Simulation summary

Within PBEsol, D022 VNi3 (I4/mmm) (under 6 GPa pressure) is found to have a cell volume per atom of 10.5 Å³/atom. Experiment gives VNi3 (I4/mmm) at ambient pressure a volume of 11.14 Å³/atom (diffraction). YTlNi2F8 (I422) was studied in PBE+U, where its cell volume per atom equals 15.2 Å³/atom.